θ-Al13Fe4 / r2SCAN+D4 / compressional wave velocity vp: 7.46 km s⁻¹ / transverse sound speed cT: 4.51 km s⁻¹ / Debye temperature θD: 613 K
full-Heusler Ni2HfSn (space group Fm-3m) / r2SCAN meta-GGA / compressional wave velocity vp: 4.64 km s⁻¹ / transverse sound speed cT: 2.22 km s⁻¹ / Debye temperature θD: 297 K; vs experiment: Debye temperature 280 K (calorimetric, low-temperature specific heat)